At the DFT (PBE) level, Co₃NiSi₈ (#12) shows a mean atomic volume of 12.9 Å^3/atom.
According to revPBE, LiCrAsI (P3m1) has a mean atomic volume of 23.0 Å^3/atom.
As measured, Ba2H3NO6 (P-62m) has a volume of 13.09 Å³/atom (150 K, diffraction). According to PBE+D3, Ba₂H₃NO₆ (#189) has a mean atomic volume of 13.3 Å^3/atom.
Experiment gives unstrained KTaO3 (Pm-3m) a volume of 12.69 Å³/atom (298 K, diffraction). At the DFT (PBEsol) level, potassium metatantalate (#221) (biaxially strained by -0.8% in the (001) plane) shows a mean atomic volume of 12.5 Å^3/atom.
According to SevenNet-l3i5 (machine-learned potential), Cd₂MgO₆Zn₃ (#8) (biaxially strained by -2% in the (100) plane) has a mean atomic volume of 13.5 Å^3/atom.
According to DFT (PBEsol), As₃Ga₄Sb (#156) has a mean atomic volume of 24.4 Å^3/atom.
At the DFT (PBE) level, In₃N₇Sc₄ (#12) (uniaxial strain ε = +2% along [010]) shows a mean atomic volume of 12.3 Å^3/atom.
In experiments on KScF4 (C2/m), the volume is 16.71 Å³/atom (293 K, diffraction). At the revPBE level, potassium scandium tetrafluoride (#119) shows a mean atomic volume of 19.4 Å^3/atom.